{"compound": "Pt4Sr2Sb3As", "space_group": "P-4m2", "method": "r²SCAN", "volume per atom [Å³/atom]": 22.6}
{"compound": "ThSi2", "space_group": "P6/mmm", "expt.": "volume = 19.35 Å³/atom (diffraction)", "method": "r²SCAN", "volume per atom [Å³/atom]": 20.4}
{"compound": "Be2NaRb7O6", "space_group": "P-1", "method": "r²SCAN", "volume per atom [Å³/atom]": 19.2}
{"compound": "InRuCo2N", "space_group": "P4/mmm", "method": "r²SCAN", "volume per atom [Å³/atom]": 12.1}
{"compound": "SrCaMnSe3", "space_group": "Cmcm", "method": "r²SCAN+rVV10", "volume per atom [Å³/atom]": 26.1}
{"compound": "RaTeF", "space_group": "C2/m", "method": "r²SCAN+rVV10", "volume per atom [Å³/atom]": 29.5}
{"compound": "CuGa4", "space_group": "Cmcm", "method": "r²SCAN", "volume per atom [Å³/atom]": 17.0}
{"compound": "Pd2Ni2TiHf2As4", "space_group": "Pm", "method": "r²SCAN", "volume per atom [Å³/atom]": 16.6}
{"compound": "Zn2Pd8Co", "space_group": "C2/m", "method": "r²SCAN", "volume per atom [Å³/atom]": 14.4}
{"compound": "HfLiRbO3", "space_group": "Cmcm", "method": "r²SCAN", "volume per atom [Å³/atom]": 14.2}
{"compound": "Cu4Se3S", "space_group": "Pmn2_1", "method": "r²SCAN", "volume per atom [Å³/atom]": 19.3}
{"compound": "Ce2Na4Cl9", "space_group": "P-3c1", "method": "r²SCAN+U", "volume per atom [Å³/atom]": 27.7}
{"compound": "NbSrBaO4", "space_group": "I4mm", "method": "r²SCAN", "volume per atom [Å³/atom]": 15.4}
{"compound": "HgAcRbSe3", "space_group": "P2_1/m", "method": "r²SCAN+rVV10", "volume per atom [Å³/atom]": 31.4}
{"compound": "Na2TlPuI6", "space_group": "R3", "method": "r²SCAN+U", "volume per atom [Å³/atom]": 42.6}
{"compound": "NpTe2I2", "space_group": "C2/m", "method": "r²SCAN+rVV10", "volume per atom [Å³/atom]": 40.2}
{"compound": "Pb3TeO4I2", "space_group": "Amm2", "method": "r²SCAN", "volume per atom [Å³/atom]": 22.8}
{"compound": "CaMg3Rh2", "space_group": "P6/mmm", "method": "r²SCAN", "volume per atom [Å³/atom]": 19.9}
{"compound": "Bi3EuO4Cl3", "space_group": "I4mm", "method": "r²SCAN+rVV10", "volume per atom [Å³/atom]": 18.6}
{"compound": "Pb(SH)2", "space_group": "Pm", "method": "r²SCAN", "volume per atom [Å³/atom]": 21.2}
{"compound": "Ca4Rh7Sn6", "space_group": "Im-3m", "method": "r²SCAN", "volume per atom [Å³/atom]": 19.8}
{"compound": "MoTlCsCl6", "space_group": "P312", "method": "r²SCAN+U+rVV10", "volume per atom [Å³/atom]": 35.3}
{"compound": "NpS3", "space_group": "P21/m", "method": "r²SCAN+rVV10", "volume per atom [Å³/atom]": 23.7}
{"compound": "Sn4BaTe5", "space_group": "Immm", "method": "r²SCAN+rVV10", "volume per atom [Å³/atom]": 34.2}
{"compound": "ScTiRh6", "space_group": "P4/mmm", "method": "r²SCAN", "volume per atom [Å³/atom]": 14.4}
{"compound": "TiNbCr", "space_group": "Imma", "method": "r²SCAN", "volume per atom [Å³/atom]": 16.4}
{"compound": "Bi2S2BrCl", "space_group": "Pmm2", "method": "r²SCAN+rVV10", "volume per atom [Å³/atom]": 29.0}
{"compound": "Zr2MoFe3", "space_group": "R-3m", "method": "r²SCAN", "volume per atom [Å³/atom]": 15.7}
{"compound": "Zn2Cu3", "space_group": "C2/m", "method": "r²SCAN", "volume per atom [Å³/atom]": 12.2}
{"compound": "SrBaSi4O4N4", "space_group": "P1", "method": "r²SCAN", "volume per atom [Å³/atom]": 13.4}
{"compound": "ZnAg3Ca4", "space_group": "Pmm2", "method": "r²SCAN", "volume per atom [Å³/atom]": 26.6}
{"compound": "Np4Sc4O11", "space_group": "Pm", "method": "r²SCAN", "volume per atom [Å³/atom]": 13.6}